compound	space group	case	experiment	functional	volume [Å³ per atom]
Ga4SnSb2Se	No. 121	-	-	r²SCAN	27.9
ZrMoN2	No. 194	-	-	r²SCAN+rVV10	10.8
Li2CeP2	No. 164	-	-	r²SCAN+rVV10	19.7
MnP-type chromium phosphide	No. 62	no spin	CrP (Pnma): volume 12.47 Å³/atom (diffraction)	r²SCAN	12.0
Li4Cr5Ti3O16	No. 10	-	-	r²SCAN+U	10.2
MgCd2S3	No. 36	-	-	HSE	24.5
Tm3Sb5O12	I-43m	-	-	r²SCAN	15.2
Hf6C5	No. 12	-	-	r²SCAN	13.6
Sc5Ni2Bi	No. 140	-	-	r²SCAN	20.7
InSnBi	No. 109	-	-	GGA-PBEsol	37.2
GeSi2O6	No. 5	-	-	r²SCAN	12.9
anti-PbCl2-type rubidium sulfide	-	-	Rb2S (Fm-3m): volume 37.31 Å³/atom (diffraction)	HSE06+D3	32.4
HgSn3SbP	P21/m	-	-	r²SCAN+rVV10	27.0
Co3O2(BO3) ludwigite	-	-	volume 9.17 Å³/atom (diffraction)	HSE	9.1
LiTi4N5	No. 12	-	-	r²SCAN	9.3
double perovskite Sr2YSbO6	-	-	-	HSE	14.0
corundum-type In2O3	R-3c	-	volume 12.61 Å³/atom (diffraction)	r²SCAN	12.8
Pd4GaSn	No. 31	-	-	OFR2	15.5
Ca3Ga4O9	No. 35	-	volume 13.39 Å³/atom (diffraction)	r²SCAN0	13.1
Ag8Se	No. 139	-	-	r²SCAN+rVV10	17.4
Hf2Pt3	No. 139	-	-	r²SCAN+rVV10	17.4
Sn2Te3	P-3m1	-	-	rev-vdW-DF2	31.9
Li5PSe4Cl2	Amm2	-	-	rev-vdW-DF2	20.5
Cu2GaAlS4	No. 82	-	-	r²SCAN+rVV10	18.3